Within r2SCANh, Ag₄ScIr₃(SO₄)₈ (#2) (spin-unpolarized) is found to have a D_calc of 4.94 g cm⁻³.
the magnesium gallium nitride Mg₃GaN (#221) was studied in DFT-r2SCAN, where its D_calc equals 3.38 g cm⁻³, its energy relative to competing phases equals 91 meV atom⁻¹, its cohesive energy Ec equals 3.01 eV/atom and its density of states at the Fermi level equals 0.27 per eV per atom.
Within r2SCANh, Mg8Ga16Si8As31P (Cm) is found to have a theoretical band gap of 1.72 eV.
Sc3ZrSi8 (Pmm2) was studied in DFT-r2SCAN, where its heat of formation equals -0.55 eV/atom.
Within DFT-HSE06, Al₃O₃N (#166) is found to have a heat of formation of -2.63 eV/atom.
When La3TaO7 (Cmcm) is measured, the band gap is 4.6 eV (orthorhombic weberite). weberite-type La₃TaO₇ was studied in B3LYP, where its theoretical band gap equals 5.42 eV.
BiTe (P-3m1) was studied in r2SCAN+D4, where its magnetic moment equals 0.00 μB/atom.
Within DFT-r2SCAN, Ba4Co3O10 (Cmce) is found to have a D_calc of 6.24 g cm⁻³, an energy relative to competing phases of 44 meV atom⁻¹ and a cohesive energy Ec of 5.09 eV/atom.
Within the Wannier-Mott model (on r2SCAN's masses and permittivity), Sr4Ti3O10 (I4/mmm) is found to have a Wannier-Mott exciton binding energy of 0.198 eV and a Wannier-Mott exciton radius of 7.2 Å.
Within DFT-r2SCAN, a (111̄)-oriented surface of yttrium molybdenum oxide Y₅Mo₂O₁₂ (#12) is found to have a specific surface energy of 1.28 J/m^2.
the barium magnesium oxide BaMg₂O₃ (#164) was studied in DFT-r2SCAN, where its magnetic moment equals 0.00 μB/atom.
Within r2SCAN+rVV10, the sodium lanthanum copper telluride NaLaCuTe₄ (#129) is found to have a volume of 27.9 A^3/atom.
Within DFT-r2SCAN, dilute-limit Ca incorporation in titanium silicide Ti₅Si₄ (#62) is found to have a ΔH_sol(Ca) of 0.78 eV, a ΔH_sol(Ca) at saturation of 1.35 eV and a relaxation volume of the Ca solute of 12.9 Å^3.
the zinc aluminum sulfide Zn₃Al₂S₆ (#146) was studied in DFT-r2SCAN, where its D_calc equals 3.23 g cm⁻³, its energy relative to competing phases equals 25 meV atom⁻¹ and its cohesive energy Ec equals 3.75 eV/atom.
Within DFT-r2SCAN, a Hᵢ center in zirconium molybdenum carbide Zr₄MoC₅ (#166) is found to have a binding energy Eb of one inserted H atom of -0.22 eV, an effective volume of one added hydrogen atom of 8.3 Å^3 and a H-induced change in net cell magnetic moment (one atom added) of 0.00 μB.
The (0001) surface of Zr3Al3C5 (P63/mmc) (slab: large) was studied in the study of adsorption in BEEF-vdW (on RPBE's structures), where its BEEF-vdW ensemble spread of the Cl* binding energy equals 0.15 eV, its σ(E_ads) of OH from the BEEF-vdW ensemble equals 0.19 eV and its BEEF-vdW ensemble spread of the difference between the Cl* and OH* binding energies equals 0.08 eV.
Within DFT-r2SCAN, LaIr₂Al₉ intermetallic (#141) is found to have a Fermi velocity (RMS average) of 3.14 10⁵ m/s, an ωp (E ∥ a) of 1.84 eV, an ωp,b of 1.84 eV and a plasma frequency ωp along c of 3.32 eV.
the bismuth aluminum oxide Bi₃Al₅O₁₂ (#230) was studied in DFT-HSE06, where its volume equals 11.5 A^3/atom.
A (101)-oriented surface of cerium platinum silicide CePtSi₂ (#63) was studied in DFT-r2SCAN, where its workfunction equals 4.05 eV.
ordered Hf₀.₅Zr₂.₅Si₂ (#83) was studied in DFT-r2SCAN, where its D_calc equals 6.67 g cm⁻³, its energy relative to competing phases equals 0 meV atom⁻¹, its cohesive energy Ec equals 6.27 eV/atom and its density of states at the Fermi level equals 0.72 per eV per atom.
Y4GaSe3 (Pm-3m) was studied in r2SCAN+rVV10, where its G equals 49 GPa and its Young's modulus E equals 121 GPa.
Within DFT-r2SCAN, Ba₂SeO₅ (110) (#107) (remark: a learned potential puts a cut that couldn't be used 0.13 J/m² lower) is found to have a VBM depth below vacuum (semi-local functional) of 3.79 eV and a semilocal EA of 1.04 eV.
Within DFT-r2SCAN, the (0001) surface of Li2Sr2Zn15 (R-3m) (remark: on the SrZn3 side of (0001), next to Li, Sr and Zn) is found to have a N₂ dissociation barrier relative to the adsorbed molecule at the r2SCAN level of 1.82 eV, a ΔE‡_diss from N₂(g) (r²SCAN) of 1.64 eV, a dissociative chemisorption energy of N₂ with fragments on neighbouring sites at the r²SCAN level of -0.13 eV and a transition-state (TS) energy for N₂ splitting at the r2SCAN level of 1.644 eV.
the titanium platinum silicide TiPt₅Si (#123) was studied in DFT-r2SCAN, where its magnetic moment equals 0.00 μB/atom.
The (02-21) surface of LuPt2Cu3 (R3m) was studied in r2SCAN+rVV10, where its specific surface energy equals 2.03 J/m^2.
Within DFT-PBEsol, Ti₆Al₇ intermetallic (#166) is found to have a bulk modulus B of 120 GPa.
In the lab, BP (F-43m) shows a smallest direct gap of 4.25 eV (film, photo- and electroreflectance). Within evGW0 from r2SCAN, zinc-blende BP (F-43m) is found to have an Eg^dir (evGW₀) of 4.61 eV.
CdZn4Te5 (P3m1) was studied in r2SCAN+rVV10, where its hydrogenic donor binding energy equals 16.1 meV, its effective Bohr radius of a hydrogenic donor equals 44.0 Å and its static permittivity εs in the screened Coulomb potential of a point charge equals 10.1.
Zn3In2F8 (C2/m) was studied in r2SCAN+U, scaled to measurement, where its Eem(Mn²⁺) from r²SCAN+U equals 1.98 eV.
Nb2InB (P63/mmc) was studied in DFT-r2SCAN, where its maximum phonon frequency ω_max at the Gamma point (no NAC) equals 653 cm-1.
Within r2SCAN+rVV10, a (132)-oriented surface of cadmium zinc sulfide Cd₂ZnS₃ (#44) is found to have a specific surface energy of 0.61 J/m^2.
Within r2SCAN+U, scaled to measurement, the rubidium magnesium chloride Rb₃Mg₂Cl₇ (#139) is found to have an Eem(Mn²⁺) from r²SCAN+U of 2.15 eV.